Simulation summary

When Na2Sr2N (space group P-3m1) is calculated with r2SCAN meta-GGA, the ρ_calc is 2.35 g cm⁻³, the energy relative to competing phases is 3 meV atom⁻¹, the cohesion energy is 2.51 eV/atom and the density of states at the Fermi level is 0.37 per eV per atom.

When ordered Mg0.5Zn0.5S (space group I-42d) is calculated with DD-r2SCANH with spin-orbit coupling, the computed bandgap energy is 4.77 eV.

We ran HSE06 hybrid DFT on Tl2Cu2SiSe4 (space group Ibam) and found that its magnetic moment per atom is 0.00 μB/atom.

When Ti7Al (space group P-6m2) (spin-orbit: if heavy) is calculated with r2SCAN meta-GGA, the logarithmic average phonon frequency ω_log in r2SCAN, including any spin-orbit correction is 20.6 meV, the r2SCAN London penetration depth λ_L in the clean limit, including any SOC correction is 103 nm, the clean-limit coherence length (r2SCAN, with any SOC correction) is 74 nm, the relative spread of the superconducting gap over the Fermi surface (r2SCAN, with any SOC correction) is 41 % and the λ⟨ω²⟩ (r2SCAN, with any SOC correction) is 294 meV².

We ran r2SCAN meta-GGA on Cu8AlGe (space group P2_1) and found that its average volume per atom is 12.2 Å^3/atom.

We ran HSE06 hybrid DFT on RbWSbO6 (space group P4122) and found that its computed bandgap energy is 4.10 eV.

When YOBr (space group P4/nmm) is calculated with r2SCAN meta-GGA, the modulus of rigidity (G) is 23 GPa and the elastic modulus is 56 GPa.

When GaS (space group R-3m) is calculated with HSEsol, the computed bandgap energy is 2.63 eV. Measurements on GaS (3-layer polytype, R-3m) find a band gap of 2.55 eV (film, room-temperature photoluminescence).

We ran r2SCAN, with independent particles on NaBaNb2O6 (space group Fm-3m) and found that its 248 nm k value of the film is 0.95 and its optical constant n of the film at a wavelength of 248 nm is 2.57.

We ran r2SCAN meta-GGA on PtTi4N3 (space group P6_3/mmc) and found that its average volume per atom is 11.1 Å^3/atom.

When BeSiN2 (space group P-4m2) (temperature: 300) is calculated with HSE06 hybrid DFT, the BTE-predicted c-direction phonon thermal conductivity κ_ph at room temperature in HSE06 is 182.16 W/m-K.

When Ca3Ta2Nb4O12 (space group Pmm2) is calculated with r2SCAN meta-GGA, the ρ_calc is 6.59 g cm⁻³, the energy relative to competing phases is 16 meV atom⁻¹ and the cohesion energy is 6.82 eV/atom.

When CaGa2Si2As2 (space group P-3m1) is calculated with HSE06 hybrid DFT, the computed E_g (direct) is 1.15 eV.

We ran HSE06 with independent particles on Ti3SnO7 (space group P2_1/m) (wavelength: 193) and found that its α at 193 nm based on the HSE06 electronic structure is 93.42 per μm, its ion-clamped IPA dielectric constant computed on HSE06 bands is 5.23 and its Abbe number from the HSE06 band structure is 14.7.

When ordered ZnTe0.5S0.5 (space group Cm) is calculated with r2SCAN+rVV10, the ρ_calc is 5.15 g cm⁻³, the energy relative to competing phases is 48 meV atom⁻¹ and the cohesion energy is 2.94 eV/atom.

When Ca4NiO5 (space group C2/m) is calculated with r2SCAN meta-GGA, the average volume per atom is 12.7 Å^3/atom.